Computed values

half-Heusler SnPtTi, -3% biaxial strain parallel to (001) / r²SCAN / volume 19.2 Å³ per atom; vs experiment: unstrained SnPtTi (F-43m): volume 19.48 Å³/atom (diffraction)
TaVC<sub>2</sub> (I4<sub>1</sub>/amd) / GGA-PBEsol / volume 10.0 Å³ per atom
B<sub>3</sub>NP<sub>2</sub> (Imm2), +1% biaxial strain parallel to (100) / GGA-PBEsol / volume 9.7 Å³ per atom
Rb<sub>4</sub>PBr (P-6m2) / GGA-PBEsol / volume 36.4 Å³ per atom
monoclinic Hf1 N4 Sn1 Zn2 (Pc), at 8 gigapascals / PET-OMat-S (machine-learned potential) / volume 13.1 Å³ per atom
CdRbBr<sub>3</sub> (P6<sub>3</sub>mc) / r²SCAN / volume 33.9 Å³ per atom
ZnPbRb<sub>2</sub>Br<sub>6</sub> (P4/mmm), pressurized to 1.5 GPa / SevenNet-0 (machine-learned potential) / volume 34.8 Å³ per atom
Bi<sub>3</sub>As<sub>5</sub> (R3m), pressurized to 3 GPa / PET-MAD-S 1.6 (machine-learned potential) (remark: doubtful: it relaxed to a cell whose proportions differ from the given one's by over 8%) / volume 25.9 Å³ per atom